{"formula": "BaSrZn2SiSn", "sg": "P3m1", "xc": "HSE06", "volume [Å3/atom]": 27.9}
{"formula": "S1 Ti1", "sg": "I4₁md", "xc": "GFN1-xTB (tight binding)", "volume [Å3/atom]": 15.7, "experimental value": "S1 Ti1 (R-3m): volume = 14.86 Å³/atom (diffraction)"}
{"formula": "ordered Ge₀.₅Si₀.₅O₂", "sg": "Cmmm", "case": "external pressure of 16 GPa", "xc": "PET-OMAD-S (machine-learned potential)", "volume [Å3/atom]": 8.2}
{"formula": "BaPtZn", "sg": "P63/mmc", "xc": "HSE06", "volume [Å3/atom]": 26.5}
{"formula": "Co4Ni", "sg": "Immm", "xc": "HSE06", "remark": "doubtful: the cell isn't fully relaxed", "volume [Å3/atom]": 11.6}
{"formula": "CoIn", "sg": "Pm-3m", "xc": "r²SCAN+rVV10", "volume [Å3/atom]": 14.9}
{"formula": "Al1 Ge1 Te3", "sg": "P3̄1m", "xc": "optPBE-vdW", "volume [Å3/atom]": 31.4}
{"formula": "Mg1 Rh1 Ru1 Ti1", "sg": "F4̄3m", "xc": "PBEsol", "volume [Å3/atom]": 14.3}
{"formula": "LuHBr2", "sg": "P63/mmc", "xc": "vdW-DF-C09", "volume [Å3/atom]": 20.2}
{"formula": "As1 Sn1 Sr4", "sg": "Cmcm", "xc": "LDA", "volume [Å3/atom]": 33.2}
{"formula": "Cl5 Rb2 S1 Ta1", "sg": "I4mm", "xc": "PET-MAD-S 1.6+D3(BJ) (machine-learned potential)", "volume [Å3/atom]": 27.5}
{"formula": "L10 TiAl", "xc": "r²SCAN", "volume [Å3/atom]": 16.1}
{"formula": "Pb1 Si5 Sn2", "sg": "Cm", "xc": "LAK", "volume [Å3/atom]": 26.7}
{"formula": "Be1 Cd1 Ge1 S4", "sg": "I4̄", "xc": "MACE-MPA-0+D3(BJ) (machine-learned potential)", "volume [Å3/atom]": 20.3}
{"formula": "C1 Nb1 Ta1", "sg": "P2₁/m", "xc": "vdW-DF2", "volume [Å3/atom]": 14.8}
{"formula": "B19 TiPt", "sg": "Pmma", "xc": "PBEsol", "volume [Å3/atom]": 15.1, "experimental value": "TiPt (Pm-3m): volume = 16.26 Å³/atom (diffraction)"}